Calculated properties

Formula	Space group	System	Theory	Remark	Result	lab value
GePtSr$_2$	R3m	-	HSE06	-	volume 34.7 Å³/atom	-
C$_{16}$H$_6$S$_6$	C2/c	under 2 GPa	PET-MAD-S 1.6+D3(BJ) (machine-learned potential)	-	volume 11.3 Å³/atom	C16H6S6 (C2/c) at ambient pressure: volume 12.73 Å³/atom (160 K, diffraction)
FK$_3$S	Pm-3m	-	r2SCAN	-	hole mass (harmonic mean over directions) 1.100 m_e; shear modulus (Hill average) 16.42 GPa; Young's modulus (Hill average) 41.22 GPa; elastic constant C11 66.59 GPa; elastic constant C12 8.86 GPa	-
XeF3	P21/c	-	rVV10	-	volume 18.2 Å³/atom	-
HfNb$_2$O$_9$Pb$_3$	P-3m1	-	PBEsol+DMFT	-	calculated band gap 0.00 eV	-
CoNbPtRu	Pmmm	-	LDA	-	density of states within about 0.2 eV of the Fermi level 0.733 states/eV per atom; mean Fermi velocity 3.822 10⁵ m/s	-
Ga$_2$Mn$_2$Y	P4/nmm	-	SevenNet-0 (machine-learned potential)	-	shear modulus (Hill average) 11.50 GPa; Young's modulus (Hill average) 31.95 GPa; elastic constant C11 55.92 GPa; elastic constant C12 45.64 GPa; elastic constant C13 43.88 GPa; elastic constant C33 52.72 GPa	-
InS$_2$Sb	C2/m	-	TPSS	-	calculated band gap 0.37 eV	-
AgBC4N4	P-43m	-	evGW0@r2SCAN	-	onset of strong absorption (10 per μm) 7.847 eV; reflectance at 589 nm 4.160 %; refractive index at 589 nm 1.512; extinction coefficient at 589 nm 0.000; refractive index at 193 nm 1.695; extinction coefficient at 193 nm 0.000	-
hcp Ta	P6$_3$/mmc	-	RPA@r2SCAN	-	energy relative to the Pm-3n structure 246.6 meV/atom	-
BrCsF$_6$	R-3m	-	SCAN0	-	calculated smallest direct gap 6.268 eV; median energy of the optical transitions 9.893 eV	-
ordered Cd$_{0.625}$Hg$_{0.375}$S	P3m1	P3m1 ordered phase, 38% dissimilar pairs	PBEsol	-	formation energy -0.48 eV/atom	-
Zr2GeC MAX phase	P63/mmc	+1.5% biaxial strain in the (0001) plane	HSE06	-	volume 16.7 Å³/atom	-
LiO$_6$RuY$_2$	P2$_1$/c	lattice fixed to that of LiLa$_2$RuO$_6$	PBEsol	doubtful	hole mass (harmonic mean over directions) 2.190 m_e	-
Cu$_3$LiTe$_4$Zr	P-43m	-	PBEsol	-	bulk modulus 43 GPa	-
O$_6$Pb$_2$RuTa	P4/mmm	-	PBEsol+DMFT	-	largest lasting moment of a d shell in the paramagnet 0.539 μB; largest instantaneous moment of a d shell 1.347 μB; mass enhancement of the quasiparticles 1.798	-
HgPb$_4$Se$_5$	R-3m	-	GFN1-xTB (tight binding)	without LO-TO splitting	highest zone-center phonon 202 cm-1	-
AgCl$_3$Mg	R-3	-	PBEsol	doubtful	hole mass (harmonic mean over directions) 1.889 m_e	-
alpha-Ga$_2$O$_3$	R-3c	(10-10) in-plane biaxial strain of +2.4%	B3PW91	-	calculated band gap 4.43 eV	unstrained Ga2O3 (α, corundum, R-3c): band gap 5.1 eV
LuNi$_7$O$_{12}$	Im-3	-	CHGNet 0.3.0 (machine-learned potential)	-	volume 9.6 Å³/atom	-
Al$_2$Mo$_4$NbPt	Pm	-	HSE06	-	calculated band gap 0.00 eV	-
Pt2NiGe3	R3m	-	optB86b-vdW	doubtful: it includes the strain energy of another functional's geometry	formation energy -0.24 eV/atom	-
Ge$_4$HfTi$_4$Zr$_3$	Amm2	(010) in-plane biaxial strain of -3.6%	BEEF-vdW	-	density of states within about 0.4 eV of the Fermi level 0.921 states/eV per atom	-
FeGaMnNb	P-43m	-	PBEsol	-	magnetic moment 0.24 μB/atom	-
orthorhombic BCr	-	-	PET-OMat-S (machine-learned potential)	-	volume 8.3 Å³/atom	volume 8.50 Å³/atom (diffraction)
Cs2TlBr3	Immm	-	r2SCAN	-	bulk modulus 14 GPa	-
ZrTiO4	I41md	at 12 GPa	HSE06	-	calculated smallest direct gap 4.265 eV	ZrTiO4 (alloy, Pbcn) at ambient pressure: band gap 3.65 eV (diffuse reflectance at room temperature)
B$_2$Fe$_3$Ho	P6/mmm	-	PBEsol+DMFT	4f levels left out	calculated band gap 0.00 eV	-
AlHfZr	P6$_3$/mmc	-	MACE-MPA-0 (machine-learned potential)	-	bulk modulus 111 GPa	-
Mg$_5$Ni$_3$O$_8$	R-3m	ferromagnetic alignment	r2SCAN	-	largest spin moment on one atom 1.675 μB	-
Cd$_2$N$_4$NbW	P-6m2	-	AM05	-	density of states within about 0.2 eV of the Fermi level 0.349 states/eV per atom	-
BaS	P6$_3$/mmc	-	SCAN0	-	calculated smallest direct gap 4.023 eV	BaS (phase not stated): smallest direct gap 3.94 eV (2 K, at X)